DFT results

LiVPtCd (space group F-43m)
functional: TM
volume: 14.8 A^3/atom

TiMo2S3Se3 (space group Cm)
functional: rev-vdW-DF2
remark: doubtful: the gap is so narrow that the bands may be crossed or inverted
theoretical minimum direct band gap: 0.248 eV

NiAgPd2In2 (space group P3m1), +2% biaxial strain in the (11-20) plane
functional: PET-MAD-S 1.6 (machine-learned potential)
strain energy per atom: 6.935 meV/atom
average in-plane normal stress (+ tensile, − compressive): 3.239 GPa

AgAuCs2P2Rb2 (space group C2, no. 5), +2.4% shear strain between [010] and [100]
functional: DFT-PBEsol
electron effective mass m*: 0.43 m₀

PtSnSe3 (space group P1), P1 order
functional: hybrid DFT (HSE06)
theoretical VBM–CBM gap: 0.32 eV

CGe3Si3Zr (space group P3m1, no. 156)
functional: GFN1-xTB (tight binding)
remark: without LO-TO splitting
ω_max(Γ): 847 cm⁻¹

GaNiTa (space group F-43m, no. 216)
functional: vdW-DF3-opt1
remark: doubtful: the gap is so narrow that the bands may be inverted
directional harmonic mean hole mass ⟨1/m_h*⟩⁻¹: 0.174 m₀

Ca2CoO6Te (space group P21/c, no. 14), spins alternating (001) planes
functional: DFT-PBEsol
highest spin moment of any atom: 2.476 Bohr magnetons
ΔE vs. the FM-initialized calculation: 9.17 meV per Co atom
observed: Ca2CoO6Te (P21/c): ordered moment 2.37 μB (for Co, at 2.2 K, by neutron diffraction, on a powder)

D019 Mn3Sn, at 2 GPa
functional: DFT-PBEsol
speed of sound (shear waves, polycrystal): 2.975 km/s
elastic Debye temperature θ_D: 420.2 K

C3H6Cl6Si3 (space group P-1), at 2 GPa
functional: r²SCAN+D3(BJ)
remark: without LO-TO splitting
ω_max(Γ): 3132 cm⁻¹

Fe2O9Sr3Ti (space group P4/mmm, no. 123), -0.8% uniaxial strain along [110]
functional: DFT-PBEsol
R(589 nm): 36.47 %
real refractive index (589 nm): 2.301
extinction coefficient at 589 nm: 1.895
real refractive index (193 nm): 1.528
extinction coefficient at 193 nm: 0.608

calcium orthovanadate (space group C2/m, no. 12)
functional: HLE16
remark: doubtful
directional harmonic mean hole mass ⟨1/m_h*⟩⁻¹: 3.439 m₀

Ag8Cd (space group I4/mmm)
functional: DFT (LDA)
electronic density of states near the Fermi level (within about 0.2 eV): 0.280 states/eV per atom

Co3Ga2Zn2 (space group R-3m)
functional: PET-OMat-S (machine-learned potential)
volume: 13.3 A^3/atom

γ-lithium phosphate, +3% biaxial strain in the (010) plane
functional: PET-OMAD-S (machine-learned potential)
volume: 10.2 A^3/atom
observed: unstrained Li3PO4 (Pnma): volume 9.93 Å³/atom (diffraction)

CrLiTe2 (space group P-3m1, no. 164), spins up-up-down
functional: PBE0
net magnetization: 0.25 μB per atom